Simulation summary

Q: What does r2SCAN give for GaInS2 (I4/mcm)?
A: The volume is 23 Å³/atom.

Q: What does PET-MAD-S 1.6+D3(BJ) (machine-learned potential) give for YNa2KCl6 (R-3)?
A: The elastic Debye temperature is 198.5 K.

Task: estimate the LDA result for Hf3NbV8 (Cm).
Answer: density of states within about 0.4 eV of the Fermi level 1.726 states/eV per atom

Q: What does PBEsol give for a freestanding sheet of ZrHfS2Te2?
A: The work function is 5.0 eV.

Task: estimate the LDA result for the (010) surface of Y3RhNi (P21/m) (5.9 Å film) (remark: doubtful: it includes the strain energy of another functional's geometry).
Answer: surface energy 1.5 J/m2

Q: What does HSEsol give for a Mn-on-In substitution (MnIn) in thortveitite-type indium pyrosilicate (1 out of 6)?
A: The theoretical widest gap near the Fermi level is 3.177 eV, the theoretical gap between filled and empty levels is 3.177 eV, the net spin moment of the cell is 4 μB and the largest spin moment on one atom is 3.540 μB.

Task: estimate the TASK result for a sheet of Mo2S2SeTe (C2/m) (2 layers).
Answer: electron affinity 4.1 eV

Q: What does r2SCAN give for the (001) facet of ZnTiO3 (zinc metatitanate) (P-1) (10.0-Å-thick slab)?
A: The surface energy is 0.6 J/m2.

Task: estimate the DSH result for a Zr-on-W substitution (ZrW) in wolframite-type magnesium wolframate (1 out of 4) (remark: doubtful).
Answer: theoretical widest gap near the Fermi level 3.694 eV
Experiment gives undoped MgWO4 (P2/c) a band gap of 4.95 eV (77 K, excitation threshold of thermally stimulated luminescence).

Q: What does HSE06 give for AgCuS (copper silver sulfide) (Cmcm)?
A: The theoretical widest gap near the Fermi level is 1.228 eV and the theoretical gap between filled and empty levels is 1.228 eV.
Experimentally, AgCuS (room-temperature orthorhombic (beta), Cmc21) has a band gap of 1.25 eV (powder, 300 K, diffuse reflectance).

Q: What does PBEsol give for the (110) surface of Cs3Au2Br (P4/mmm) (11.9 Å film)?
A: The surface energy is 0.2 J/m2.

Q: What does HSE06 give for a Sb-on-Te substitution (SbTe) (next to 4 Hg) in Hg2Cd2MgTe5 (F222) (1 out of 15)?
A: The substitution energy is 1.4 eV.